Simulation summary

[PBEsol] ordered Cd0.25Hg0.75Se (space group P-42m, No. 111), Mg substitutional on Hg (site 2 of 2), 1-in-12 doping, with -0.5% equibiaxial strain parallel to (001): a-axis length = 6.102 Å, cell length c = 6.143 Å, average bond length at the dopant site (4 nearest neighbors) = 2.583 Å, volumetric strain based on volume per atom = -0.571 %
[PBEsol] GeAsSe, Al substitutional on Ge (site 2 of 2) in a sheet, 1/8 substitution: a-axis length = 5.063 Å, b-axis lattice constant = 10.11 Å, thickness t measured between outermost atomic centres = 3.591 Å, average bond length at the dopant site (4 nearest neighbors) = 2.444 Å, per-atom area change ΔA/A0 = -0.118 %
[r²SCAN] Ta5Sc5Ge6 (space group Pm, No. 6), Bi substitutional on Ge (site 3 of 6), with 16.7% bismuth: a-axis length = 7.910 Å, b-axis lattice constant = 5.488 Å, cell length c = 7.900 Å, average bond length at the dopant site (11 nearest neighbors) = 2.960 Å, volumetric strain based on volume per atom = 3.849 %
[PBE] ordered In0.4Ga0.4Al0.2Sb (space group Cm, No. 8): a-axis length = 14.99 Å, b-axis lattice constant = 4.505 Å, cell length c = 11.06 Å
[PBE] LaRbCl4 (space group R-3m, No. 166): a-axis length = 5.097 Å, cell length c = 26.05 Å, ρ = 3.113 g/cm3, mean NN distance = 2.945 Å, shortest nearest-neighbor distance = 2.765 Å
[r2SCAN+D3(BJ)] TiOCl (space group Pmmn, No. 59): a-axis length = 3.247 Å, b-axis lattice constant = 4.003 Å, cell length c = 7.403 Å, ρ = 3.428 g/cm3, mean NN distance = 2.139 Å, mean interlayer d-spacing = 7.403 Å [expt.: a = 3.786, c = 8.045 Å (orthorhombic undistorted, diffraction, on the paper's own axes), density = 3.14 g/cm³ (FeOCl type, 293 K, pycnometry)]
[PBE+D3(BJ)] InAgCl4 (space group P-1, No. 2): a-axis length = 3.819 Å, b-axis lattice constant = 6.216 Å, cell length c = 6.814 Å, ρ = 4.024 g/cm3, mean NN distance = 2.563 Å, average distance from In to its 6 nearest neighbors = 2.563 Å
[PBE] Sc2BiSbTe6, free-standing 2D crystal: a-axis length = 4.230 Å, b-axis lattice constant = 7.525 Å, mean NN distance = 2.938 Å, thickness t measured between outermost atomic centres = 7.270 Å, average distance from Sc to its 6 nearest neighbors = 2.972 Å